At the DFT (r2SCAN) level, Mg2ZnBeTe4 (space group #121) shows a mean atomic volume of 29 A^3/atom.
According to DFT (r2SCAN), magnesium metaborate (space group #4) has a mean atomic volume of 8 A^3/atom.
According to DFT (r2SCAN), γ′-tetracobalt nitride has a mean atomic volume of 10 A^3/atom.
According to DFT (r2SCAN), Ta7N9 (space group P321) has a mean atomic volume of 11 A^3/atom.
According to r2SCAN+rVV10, PbHg10Ge4Te20 (space group #82) has a mean atomic volume of 33 A^3/atom.
According to r2SCAN+U+rVV10, copper(II) chromate (space group #63) has a mean atomic volume of 12 A^3/atom.
According to r2SCAN+D4, zirconium ditelluride (space group #163) has a mean atomic volume of 33 A^3/atom.
At the DFT (r2SCAN) level, CaCu3V4O12 (space group #204) shows a mean atomic volume of 10 A^3/atom. Experiment gives CaCu3V4O12 (Im-3) a volume of 9.66 Å³/atom (diffraction).
At the r2SCAN+rVV10 level, Ba3Sc4O9 (space group #148) shows a mean atomic volume of 14 A^3/atom.
According to r2SCAN+rVV10, In2SeS (space group P63mc) has a mean atomic volume of 28 A^3/atom.
According to DFT (r2SCAN), Ti4N5 (space group #87) has a mean atomic volume of 10 A^3/atom.
According to r2SCAN+rVV10, Li6Mg5Ni14Cu4Bi16 (space group #166) has a mean atomic volume of 19 A^3/atom.
According to DFT (r2SCAN), LiHf4Ta14Re16Bi4 (space group Amm2) has a mean atomic volume of 18 A^3/atom.
According to DFT (r2SCAN), sulvanite-type Cu3TaS4 (space group P-43m) has a mean atomic volume of 21 A^3/atom.
According to DFT (r2SCAN), CaCoGe3 (space group #223) has a mean atomic volume of 17 A^3/atom.
According to DFT (r2SCAN), Sc2Ga4O9 (space group #165) has a mean atomic volume of 10 A^3/atom.